First-principles data

rock-salt lead(II) telluride (+3.6% uniaxial strain along [111]) was studied in r2SCAN, where its average volume per atom equals 35 A^3/atom. Experimentally, unstrained PbTe (Fm-3m) has a volume of 33.73 Å³/atom (diffraction).
Within HSE06, Co$_{3}$Si$_{2}$ (R$\bar{3}$m) (remark: doubtful) is found to have an average volume per atom of 13 A^3/atom.